Computed values

| Compound | Symmetry | Case | Functional | Remark | Result | lab value |
|---|---|---|---|---|---|---|
| Zn3InAlSe6 | R3, #146 | biaxially strained by +3% in the (0001) plane | MVS | - | m_h* (harmonic average over directions) 0.661 m0 | - |
| GeSe2 (germanium diselenide) | Fdd2, #43 | +3.6% shear deformation between [100] and [010] | r²SCAN | doubtful | m_h* (harmonic average over directions) 3.658 m0 | - |
| MgGeO3 | Pbca | -1.5% biaxial strain in the (001) plane | LDA | - | m_h* (harmonic average over directions) 6.116 m0 | - |
| Kr (krypton) | Fm-3m, #225 | at 2 gigapascals | LDA | doubtful | m_h* (harmonic average over directions) 1.062 m0 | - |
| C8H6IN | P-1 | - | r2SCAN+D3(BJ) | - | m_h* (harmonic average over directions) 1.740 m0 | - |
| Pb2ZnO2Cl2 | C2/m | on the lattice of Sn2ZnO2Cl2 | r2SCAN+rVV10 | - | m_h* (harmonic average over directions) 1.154 m0 | - |
| LiNbFeSn | F-43m, #216 | - | PBEsol | - | m_h* (harmonic average over directions) 0.897 m0; Voigt–Reuss–Hill shear modulus 81.08 GPa; E_VRH 207.6 GPa; elastic stiffness c11 257.7 GPa; elastic stiffness c12 106.9 GPa | - |
| GeHfO3 | Pm-3m, #221 | - | r²SCAN | doubtful | m_h* (harmonic average over directions) 1.654 m0 | - |
| chalcopyrite magnesium germanium arsenide | - | biaxially strained by -1.2% in the (100) plane | r²SCAN | - | m_h* (harmonic average over directions) 0.199 m0; E_strained − E_unstrained 2.014 meV per atom; mean in-plane stress σ_∥ (positive = tensile) -1.066 GPa | - |
| GdCuF6 | R-3m, #166 | fixed LaCuF6 cell | MS-PBEl | doubtful | m_h* (harmonic average over directions) 1.450 m0 | - |
| InAl3As3Bi | Amm2, #38 | - | mBJ | - | m_h* (harmonic average over directions) 0.199 m0 | - |
| Ba2InGaO5 | Cm | -0.5% biaxial strain in the (001) plane | r²SCAN | - | m_h* (harmonic average over directions) 3.143 m0; E_strained − E_unstrained 0.467 meV per atom; mean in-plane stress σ_∥ (positive = tensile) -0.793 GPa | - |
| C22H24S2 | P-1, #2 | at 1 gigapascals | r2SCAN+D4 | doubtful | m_h* (harmonic average over directions) 2.464 m0 | - |
| Cd2GeO4 (cadmium orthogermanate) | I-42d, #122 | - | PBEsol | - | m_h* (harmonic average over directions) 1.685 m0; Voigt–Reuss–Hill shear modulus 17.35 GPa; E_VRH 48.48 GPa; elastic stiffness c11 93.62 GPa; elastic stiffness c12 76.20 GPa | - |
| PbHg3Se3Te | Pmm2 | - | PBEsol | - | m_h* (harmonic average over directions) 1.379 m0 | - |
| In2CrO6 | I-42m, #121 | - | r²SCAN | - | m_h* (harmonic average over directions) 1.710 m0; Voigt–Reuss–Hill shear modulus 48.66 GPa; E_VRH 132.1 GPa; elastic stiffness c11 207.0 GPa; elastic stiffness c12 141.0 GPa | - |
| In4Ga2Se5S | P3m1, #156 | at 6 gigapascals | LDA | - | m_h* (harmonic average over directions) 0.207 m0 | - |
| GeClF3 | Cmc21, #36 | at 3 gigapascals | TASK | doubtful | m_h* (harmonic average over directions) 5.073 m0 | - |
| GaB4As3PSb | P1, #1 | biaxially strained by +1% in the (100) plane | PBEsol | - | m_h* (harmonic average over directions) 0.229 m0; E_strained − E_unstrained 2.592 meV per atom; mean in-plane stress σ_∥ (positive = tensile) 2.684 GPa | - |
| TiS3 | P21/m | - | r2SCAN+D3(BJ) | doubtful | m_h* (harmonic average over directions) 0.700 m0 | hole mass = 0.95 m_e (along b, nano-ARPES) |
| C4Cl4S3 | P-1, #2 | at 3 gigapascals | LDA | - | m_h* (harmonic average over directions) 2.807 m0 | - |
| Ba2La2O5 | P4/mmm, #123 | - | LDA | doubtful | m_h* (harmonic average over directions) 0.987 m0 | - |
| In3ScO6 | R-3, #148 | +1.8% shear deformation between [11-20] and [0001] | r²SCAN | doubtful | m_h* (harmonic average over directions) 2.100 m0 | - |
| C2N2O6S2 | C2/c, #15 | at 6 gigapascals | HSE06+D3(BJ) | doubtful | m_h* (harmonic average over directions) 4.957 m0 | - |